Calculated properties

With DFT (PBEsol), we obtain for the (11-20) surface of Hf4AuSnN2 (P-6m2) (8.1 Å film) a work function φ of 3.65 eV.
Calculations on the (001) surface of Sr2IrN2 (I4/mmm) (6.2 Å film) with DFT (PBEsol) yield a density of states N(E) averaged over approximately EF ± 0.2 eV of 0.940 states/eV per atom.
Calculations on tungstenite (tungsten disulphide) (P6_3/mmc, no. 194) with r²SCAN+D3(BJ) yield a volume of 18.0 Å³/atom. Experimentally, it has a volume of 17.68 Å³/atom (diffraction).
Calculations on the (100) face of GaInNSb (Pmn2_1, no. 31) (9.6 Å film) with DFT-LDA (remark: doubtful: it includes the strain energy of another functional's geometry) yield a specific surface energy of 0.43 J/m^2.
Calculations on Ga substituting for Zn (Ga(Zn)) (site 2 of 2) in CdMgSe3Zn (P3m1, no. 156) (1 in 6) with r²SCAN+D3(BJ) (remark: doubtful: the moment doesn't fit the electron count, so bands are partly filled on this k-mesh) yield a net spin magnetic moment per cell of 0.778 μB and a largest single-site spin moment (m_max) of 0.201 μB.
Calculations on W substituting for vanadium (W(V)) in CaO5V2 (Pmmn, no. 59) (1 in 8) with DFT (r2SCAN) (remark: doubtful) yield a net spin magnetic moment per cell of 0.146 μB and a largest single-site spin moment (m_max) of 0.929 μB.
With PBEsol+U, we obtain for the (001) face of ClO4PU (Cmcm, no. 63) (7.0 Å film) a conduction band minimum below the vacuum level of 3.58 eV.
Calculations on an isolated sheet of NaSnBr3 (sodium tin tribromide) (Cmc2_1, no. 36) (1 layer) with TASK yield a calculated bandgap energy of 3.62 eV.